Simulation summary

Crystal; Space group; Theory; Remark; Result; observed
Cl10Co2Tl5; P2, No. 3; r2SCAN+U; -; "maximum local moment m_max 2.56 μ_B; saturation magnetic polarisation Js 0.11 T; energy of the lowest non-ferromagnetic order relative to the ferromagnetic state 8.8 meV per magnetic atom"; -
FeO6Sb2; P42/mnm, No. 136; PBE; -; "maximum local moment m_max 3.51 μ_B; saturation magnetic polarisation Js 0.45 T; magnitude of the spin polarization at the Fermi level 82 %; energy of the lowest non-ferromagnetic order relative to the ferromagnetic state 3 meV per magnetic atom"; -
F6KMnNa2; P-1, No. 2; r2SCAN+U; -; "maximum local moment m_max 3.29 μ_B; saturation magnetic polarisation Js 0.00 T"; -
double perovskite Sr2FeIrO6; C2/m; r2SCAN; -; "maximum local moment m_max 3.80 μ_B; saturation magnetic polarisation Js 0.67 T; magnitude of the spin polarization at the Fermi level 100 %; energy of the lowest non-ferromagnetic order relative to the ferromagnetic state 9 meV per magnetic atom"; -
CrO6SrTe; Cc, No. 9; r2SCAN+U; -; "maximum local moment m_max 1.68 μ_B; saturation magnetic polarisation Js 0.00 T; energy of the lowest non-ferromagnetic order relative to the ferromagnetic state -2 meV per magnetic atom"; -
orthorhombic perovskite EuO3V; -; PBE; -; "maximum local moment m_max 6.43 μ_B; saturation magnetic polarisation Js 0.00 T; magnitude of the spin polarization at the Fermi level 0.0 %; energy of the lowest non-ferromagnetic order relative to the ferromagnetic state -12 meV per magnetic atom"; -
CeCo12B6; R-3m; r2SCAN; -; "maximum local moment m_max 1.36 μ_B; saturation magnetic polarisation Js 0.55 T; magnitude of the spin polarization at the Fermi level 20 %"; saturation moment per atom = 0.237 μB (SrNi12B6 type, 77 K)
ZrCoB4; Cmmm; r2SCAN; -; "maximum local moment m_max 0.47 μ_B; saturation magnetic polarisation Js 0.00 T; magnitude of the spin polarization at the Fermi level 0.0 %; energy of the lowest non-ferromagnetic order relative to the ferromagnetic state -1 meV per magnetic atom"; -
Fe8O16Si3; Pm, No. 6; HSE06; -; "maximum local moment m_max 3.94 μ_B; saturation magnetic polarisation Js 1.10 T; energy of the lowest non-ferromagnetic order relative to the ferromagnetic state -81 meV per magnetic atom"; -
AuCo3N; Pm-3m, No. 221; r2SCAN; -; "maximum local moment m_max 1.62 μ_B; saturation magnetic polarisation Js 1.06 T; magnitude of the spin polarization at the Fermi level 54 %; energy of the lowest non-ferromagnetic order relative to the ferromagnetic state 65 meV per magnetic atom"; -
Rb2CuPtO4; Cmmm; r2SCAN; -; "maximum local moment m_max 0.50 μ_B; saturation magnetic polarisation Js 0.00 T; energy of the lowest non-ferromagnetic order relative to the ferromagnetic state -68 meV per magnetic atom"; -
AlFe2Ga; I4/mmm, No. 139; r2SCAN; -; "maximum local moment m_max 2.47 μ_B; saturation magnetic polarisation Js 0.00 T; magnitude of the spin polarization at the Fermi level 0.0 %; energy of the lowest non-ferromagnetic order relative to the ferromagnetic state -124 meV per magnetic atom"; -
Co3Ta; I4/mmm, No. 139; r2SCAN; -; "maximum local moment m_max 1.28 μ_B; saturation magnetic polarisation Js 0.71 T; magnitude of the spin polarization at the Fermi level 66 %; energy of the lowest non-ferromagnetic order relative to the ferromagnetic state 64 meV per magnetic atom"; -
Cr(SO4)Cl; P4/nmm; r2SCAN; -; "maximum local moment m_max 2.41 μ_B; saturation magnetic polarisation Js 0.00 T; energy of the lowest non-ferromagnetic order relative to the ferromagnetic state -26 meV per magnetic atom"; -
FeIO6Rb; C2, No. 5; r2SCAN+U; the magnetic order is undecided; "maximum local moment m_max 3.43 μ_B; saturation magnetic polarisation Js 0.32 T; energy of the lowest non-ferromagnetic order relative to the ferromagnetic state 0.0 meV per magnetic atom"; -
Al2CrNiO6; P1, No. 1; r2SCAN+U; -; "maximum local moment m_max 1.72 μ_B; saturation magnetic polarisation Js 0.00 T; energy of the lowest non-ferromagnetic order relative to the ferromagnetic state -17 meV per magnetic atom"; -
Cl4Mn3Te; P3m1, No. 156; r2SCAN+U+rVV10; the magnetic order is undecided; "maximum local moment m_max 4.54 μ_B; saturation magnetic polarisation Js 0.31 T; energy of the lowest non-ferromagnetic order relative to the ferromagnetic state -43 meV per magnetic atom"; -
AlMn2Rh; I4/mmm, No. 139; r2SCAN; -; "maximum local moment m_max 3.73 μ_B; saturation magnetic polarisation Js 0.00 T; magnitude of the spin polarization at the Fermi level 0.0 %; energy of the lowest non-ferromagnetic order relative to the ferromagnetic state -68.6 meV per magnetic atom"; -
O6Ra2ReTi; P-3m1, No. 164; r2SCAN+U; -; "maximum local moment m_max 1.12 μ_B; saturation magnetic polarisation Js 0.00 T; energy of the lowest non-ferromagnetic order relative to the ferromagnetic state -345.3 meV per magnetic atom"; -
Ni3O6Pb; C2/m, No. 12; r2SCAN+rVV10; -; "maximum local moment m_max 1.57 μ_B; saturation magnetic polarisation Js 0.00 T; energy of the lowest non-ferromagnetic order relative to the ferromagnetic state -12 meV per magnetic atom"; -
Cu2FeO3; Cmc21, No. 36; r2SCAN; -; "maximum local moment m_max 3.48 μ_B; saturation magnetic polarisation Js 0.00 T; magnitude of the spin polarization at the Fermi level 0.0 %; energy of the lowest non-ferromagnetic order relative to the ferromagnetic state -52 meV per magnetic atom"; -
Co3GeO6; R3; r2SCAN; -; "maximum local moment m_max 2.73 μ_B; saturation magnetic polarisation Js 0.00 T; energy of the lowest non-ferromagnetic order relative to the ferromagnetic state -8 meV per magnetic atom"; -
CrF6KNb; I-4m2, No. 119; r2SCAN+U; the magnetic order is undecided; "maximum local moment m_max 3.14 μ_B; saturation magnetic polarisation Js 0.16 T; energy of the lowest non-ferromagnetic order relative to the ferromagnetic state -22 meV per magnetic atom"; -
Na3PbF6; P21/c; r2SCAN; -; "maximum local moment m_max 0.17 μ_B; saturation magnetic polarisation Js 0.00 T; energy of the lowest non-ferromagnetic order relative to the ferromagnetic state -2 meV per magnetic atom"; -
CsCr2OF5; I41md; PBE; -; "maximum local moment m_max 2.14 μ_B; saturation magnetic polarisation Js 0.00 T; energy of the lowest non-ferromagnetic order relative to the ferromagnetic state -39 meV per magnetic atom"; -
Eu2Ir2Sn; Cmmm, No. 65; r2SCAN; -; "maximum local moment m_max 6.71 μ_B; saturation magnetic polarisation Js 0.00 T; magnitude of the spin polarization at the Fermi level 0.0 %; energy of the lowest non-ferromagnetic order relative to the ferromagnetic state -1 meV per magnetic atom"; -
CoLuRuSn; F-43m, No. 216; r2SCAN; -; "maximum local moment m_max 1.18 μ_B; saturation magnetic polarisation Js 0.00 T; magnitude of the spin polarization at the Fermi level 0.0 %; energy of the lowest non-ferromagnetic order relative to the ferromagnetic state -53 meV per magnetic atom"; -
triclinic CuO4W; -; PBEsol; -; "maximum local moment m_max 0.55 μ_B; saturation magnetic polarisation Js 0.00 T; energy of the lowest non-ferromagnetic order relative to the ferromagnetic state -36 meV per magnetic atom"; ordered moment = 0.67 μB (for Cu)
CrNa2Se2; Immm, No. 71; r2SCAN+rVV10; -; "maximum local moment m_max 3.46 μ_B; saturation magnetic polarisation Js 0.00 T; energy of the lowest non-ferromagnetic order relative to the ferromagnetic state -14 meV per magnetic atom"; -
Ba2TiReO6; P4/mmm; r2SCAN+U; -; "maximum local moment m_max 1.12 μ_B; energy of the lowest non-ferromagnetic order relative to the ferromagnetic state -371 meV per magnetic atom"; -
GaMoO3; C2/m, No. 12; r2SCAN+U; -; "maximum local moment m_max 1.72 μ_B; saturation magnetic polarisation Js 0.00 T; energy of the lowest non-ferromagnetic order relative to the ferromagnetic state -63 meV per magnetic atom"; -
Ba2MnO6V; I4/mmm, No. 139; r2SCAN+U; -; "maximum local moment m_max 3.31 μ_B; saturation magnetic polarisation Js 0.00 T; energy of the lowest non-ferromagnetic order relative to the ferromagnetic state -13 meV per magnetic atom"; -